DFT results

Within PBEsol, VHf7Si8 [Pmmm] is found to have a calculated energy gap of 0.0 eV.

Within PBEsol+SOC, a two-dimensional (2D) nanosheet of CuSe (copper monoselenide) is found to have a calculated energy gap of 0.0 eV.

In experiments on unstrained AgZn (phase not stated), the band gap is 0 eV (metallic, no gap). beta′-AgZn (+1% axial strain in the [111] direction) was studied in PBE, where its calculated energy gap equals 0.0 eV.

Within HSE06@PBE, LaYO3 (lanthanum yttriate) [P3m1] ((0001) biaxial strain, ε = +2.4%) is found to have a calculated energy gap of 5.7 eV.

Within r²SCAN+SOC, KLaNb2O6 [P4/mmm] is found to have a calculated energy gap of 0.0 eV.

As measured, AgBiSe2 (P-3m1) has a band gap of 0.6 eV (at an unstated temperature). AgBiSe2 (silver bismuth diselenide) [R-3m] was studied in PBE0, where its calculated energy gap equals 2.2 eV.

Within LDA, Au3InSn4 [P-3m1] ((11-20) biaxial strain, ε = -0.75%) is found to have a calculated energy gap of 0.0 eV.

Bi2Se [P-3m1] (uniaxial [11-20] strain of +3.6%, laterally clamped) was studied in PBE+D3, where its calculated energy gap equals 0.0 eV.

Within PBE, Co3Cu3Sn2 [R3m] is found to have a calculated energy gap of 0.0 eV.

A two-dimensional (2D) nanosheet of Sn2Ge2SSe3 (-0.5% in-plane biaxial strain) was studied in LDA (VWN), where its calculated energy gap equals 0.7 eV.

Within revPBE, antiperovskite MnFe3N is found to have a calculated energy gap of 0.0 eV.

NbVGa6 [C2/m] (applied [100]–[010] shear of +2.25%) was studied in PBE, where its calculated energy gap equals 0.0 eV.

Al2NP [R3m] (+1% axial strain in the [11-20] direction) was studied in PBE0, where its calculated energy gap equals 0.8 eV.

ordered In0.5Al0.5Sb [P-4m2] was studied in PBE0, where its calculated energy gap equals 2.0 eV.

Pb2ZrSnO6 [R3m] (-0.8% biaxial strain in the (0001) plane) was studied in PBE0@PBE (remark: doubtful: the step to a band edge, which was taken from another method's bands, may not hold here), where its calculated energy gap equals 5.1 eV.

Within PBE+D3(BJ), AlB2As3 [P-6m2] (at 2 GPa) is found to have a calculated energy gap of 0.0 eV.

In experiments on unstrained ScN (Fm-3m), the band gap is 0.9 eV. Within LDA, ScN (scandium mononitride) [P6_3mc] (same cell size and shape as InN) is found to have a calculated energy gap of 2.7 eV.

Within PBE, Ti2Nb3CrN6 [Cm] is found to have a calculated energy gap of 0.0 eV.

Within GW (G₀W₀@PBE), CaHBr [P63/mmc] is found to have a calculated energy gap of 5.3 eV.

Within HSE06, ZrGeSiO6 [P2] is found to have a calculated energy gap of 6.3 eV.

Measurements on In0.5Ga0.5N (alloy, wurtzite, P63mc) find a band gap of 1.75 eV (film, 295 K, optical absorption). Within HSE06@PBE, ordered In0.5Ga0.5N [Cm] is found to have a calculated energy gap of 1.5 eV.

Within PBEsol, ZrMoN2 [P-6m2] (+3% (0001) biaxial strain, out-of-plane dimension fixed) is found to have a calculated energy gap of 0.0 eV.

As measured, AlAs (F-43m) at ambient pressure has a band gap of 2.16 eV (298 K). B3 aluminium arsenide (under 4 GPa) was studied in PBE+D3(BJ), where its calculated energy gap equals 1.3 eV.

Hf2GeSiO8 [I-4] ((110) biaxial strain, ε = +3%) was studied in PBE, where its calculated energy gap equals 4.1 eV.